Computed values

SrGe<sub>2</sub>P<sub>2</sub> (#166), nanosheet, 1 layer thick
functional: HISS
calculated direct gap E<sub>g</sub>,dir: 2.117 eV

hafnon (HfSiO<sub>4</sub>)
functional: GGA-PBEsol
low-frequency dielectric constant: 11.8
observed: static permittivity 9.71 (powder, LCR meter at 1 MHz)

Sc<sub>5</sub>Bi(1 0 0) (#65), 6.7 Å thin film
functional: GGA-PBEsol
average DOS within approximately ±0.2 eV of the Fermi level: 1.906 states/eV per atom

HfCrAl<sub>6</sub> (#123)
functional: DFT-LDA
average DOS within approximately ±0.4 eV of the Fermi level: 0.472 states/eV per atom
DOS spin polarization near E<sub>F</sub>: 10.19 %
largest on-site spin moment: 1.737 μB

AuSnAs(11-20) (#156), 7.8 Å thin film
functional: GGA-PBEsol
calculated band gap E<sub>g</sub>: 0.00 eV

Pd<sub>3</sub>Ni(1 0 0) (#139), 3.8 Å thin film
functional: vdW-DF-cx
remark: doubtful: it includes the strain energy of another functional's geometry
E<sub>surf</sub>: 2.17 J/m2

PdPt<sub>3</sub>Te<sub>8</sub> (#148)
functional: DFT-LDA
E<sub>form</sub>: -0.31 eV atom⁻¹

SrSnSeTe (#25), neutral Sn-on-Te antisite, 32-atom simulation cell
functional: HSE06 hybrid DFT
remark: doubtful
total spin magnetic moment of the cell: 2 μB

Sr<sub>2</sub>Ag<sub>2</sub>In(0 1 0) (#15), 12.2 Å thin film
functional: GGA-PBEsol
avg. NN distance r<sub>NN</sub>: 2.968 Å
slab thickness d between the centres of the outermost atoms: 10.85 Å
shortest interatomic distance: 2.736 Å

MgRh2Al (P4/mmm)
functional: r2SCAN+SOC
average DOS within approximately ±0.4 eV of the Fermi level: 0.293 states/eV per atom

Sr<sub>6</sub>NiPt (#149)
functional: r2SCAN+rVV10
Sr<sub>3</sub>Pt–Sr<sub>3</sub>Ni mixing energy (P6322 endmembers as reference): 0.441 meV per atom

Y<sub>6</sub>Al<sub>2</sub>O(1 1 1) (#225), 16.4 Å thin film
functional: HISS
work function: 3.62 eV

NaBa<sub>3</sub>RuO<sub>6</sub> (#167)
functional: PBEsol+DMFT
remark: not the ground state
long-time d-shell moment in the paramagnet (maximum over sites): 2.378 μB
maximum instantaneous local moment of a d shell: 2.695 μB

Zr<sub>5</sub>Ga<sub>3</sub> (#140)
functional: GGA-PBEsol
E<sub>form</sub>: -0.56 eV atom⁻¹

Sc<sub>4</sub>Co<sub>3</sub>RuC<sub>8</sub> (#121)
functional: HSE06 hybrid DFT
E<sub>form</sub>: -0.21 eV atom⁻¹

Sc<sub>2</sub>Pt<sub>3</sub>IrGe<sub>4</sub> (#21)
functional: GGA-PBEsol
average DOS within approximately ±0.4 eV of the Fermi level: 0.452 states/eV per atom

HfZrS<sub>2</sub>Te<sub>2</sub> (#8)
functional: rVV10
calculated band gap E<sub>g</sub>: 0.00 eV

Sc6Cu5Zn (Cmmm), (010) surface, 20.5 Å film
functional: r2SCAN meta-GGA
work function: 3.62 eV

FePd<sub>2</sub>Au(1 1 0) (#123), 7.8 Å thin film
functional: HSE06 hybrid DFT
calculated band gap E<sub>g</sub>: 0.00 eV

YSc3In2N6 (P3m1), neutral Sc-on-In antisite (site 1 of 2), 48-atom cell, from the pure elements
functional: HSE06 hybrid DFT
remark: doubtful: it includes the strain energy of another functional's geometry
formation energy: -4.49 eV

TiTaCr<sub>4</sub> (#216)
functional: HSE06 hybrid DFT
average DOS within approximately ±0.4 eV of the Fermi level: 0.402 states/eV per atom

TiCr<sub>2</sub>Mn (#216), Sn substituting for Cr (next to 4 Cr and 4 Ti), 1 of 16 replaced
functional: HSE06 hybrid DFT
substitution energy E<sub>sub</sub>: -1.20 eV

YSc<sub>7</sub>N<sub>8</sub> (#47), Al substituting for Sc (site 3 of 4), 1 of 14 replaced
functional: HSE06 hybrid DFT
calculated max. energy gap near E<sub>F</sub>: 1.031 eV
calculated energy gap between occupied and unoccupied states: 1.031 eV

K2NbCl6 (P-3m1), (0001) surface, 11.3 Å film
functional: HISS+SOC
calculated band gap E<sub>g</sub>: 0.00 eV